| Formula | Space group | Case | Functional | Remark | top zone-centre optical mode [cm⁻¹] | measured |
|---|---|---|---|---|---|---|
| Sr$_{2}$Se$_{3}$ | I4$_{1}$md | at 2 GPa | DFT-r2SCAN | without LO-TO splitting | 260 | - |
| In$_{4}$BAs$_{3}$Sb$_{2}$ | R3m | - | PET-OMat-S (machine-learned potential) | without LO-TO splitting | 560 | - |
| Y$_{2}$TiNiCu$_{2}$Al$_{3}$ | Amm2 | - | SevenNet-l3i5 (machine-learned potential) | without LO-TO splitting | 331 | - |
| monoclinic Ti2TaNbCu8 | C2/m | (010) biaxial strain, ε∥ = +2%, ε⊥ = 0 | PET-OMAD-S (machine-learned potential) | without LO-TO splitting | 295 | - |
| CrB-type scandium monosilicide | Cmcm | - | GAM | without LO-TO splitting | 484 | - |
| tungsten dinitride (WN$_{2}$) | P-6m2 | (10-10) in-plane biaxial strain of +2.4%, no out-of-plane cell relaxation | DFT-r2SCAN | without LO-TO splitting | 938 | - |
| Cu3Au-type Pt$_{3}$In | - | - | MACE-MPA-0 (machine-learned potential) | without LO-TO splitting | 162 | - |
| GeBi$_{2}$Se$_{4}$ | R-3m | at 1.5 GPa | GFN1-xTB (tight binding) | without LO-TO splitting | 214 | - |
| In$_{4}$As$_{2}$PSb | I-4 | (001) in-plane biaxial strain of +2%, no out-of-plane cell relaxation | PET-MAD-S 1.6 (machine-learned potential) | without LO-TO splitting | 275 | - |
| zirconium disulphide (ZrS$_{2}$) | R-3m | - | DFT (LDA) | without LO-TO splitting | 350 | ZrS2 (P-3m1): highest zone-centre phonon = 335 cm⁻¹ (Raman at room temperature) |
| Hg$_{2}$SnGeP$_{4}$ | I-4 | - | PET-MAD-S 1.6 (machine-learned potential) | without LO-TO splitting | 350 | - |
| Rb$_{2}$AuI | R3m | - | DFT-r2SCAN | without LO-TO splitting | 90 | - |
| CGe$_{2}$Si$_{5}$ | I-42m | shear strain of +0.75% between the [110] and [001] directions | DFT-PBEsol | without LO-TO splitting | 666 | - |
| SrCa3S4 | P4/mmm | - | r2SCAN+D3(BJ) | without LO-TO splitting | 296 | - |
| Rb$_{2}$CdF$_{2}$I$_{2}$ | I4/mmm | biaxially strained by -0.5% in the (001) plane | SOGGA | without LO-TO splitting | 228 | - |
| SrAgGaGe$_{2}$ | I-4m2 | - | DFT-PBEsol | without LO-TO splitting | 233 | - |
| RbNa$_{2}$Sc$_{3}$Te$_{6}$ | Cm | - | DFT-HSE06 | without LO-TO splitting | 256 | - |
| Ba$_{2}$CoSi | R3m | - | DFT-r2SCAN | without LO-TO splitting | 286 | - |
| VPbO2 | R-3m | +1% uniaxial strain along [1-100] | CHGNet 0.3.0 (machine-learned potential) | without LO-TO splitting | 483 | - |
| Pt$_{2}$B | P6$_{3}$/mmc | shear strain of +2.25% between the [0001] and [11-20] directions | DFT-r2SCAN | without LO-TO splitting | 521 | - |
| Cs$_{2}$H$_{2}$FBr$_{3}$ | Fmm2 | - | PET-MAD-S 1.6+D3(BJ) (machine-learned potential) | without LO-TO splitting | 3068 | - |
| silver thioaluminate (AgAlS$_{2}$) | R-3m | - | DFT-PBEsol | without LO-TO splitting | 465 | - |
| BaPt$_{3}$ | R-3m | uniaxial ε_[11-20] = -4.5%, ε$_{⊥}$ = 0 | MACE-MPA-0 (machine-learned potential) | without LO-TO splitting | 198 | - |
| HgZn$_{4}$S$_{5}$ | I-4 | biaxially strained by -0.8% in the (001) plane | DFT-PBEsol | without LO-TO splitting | 330 | - |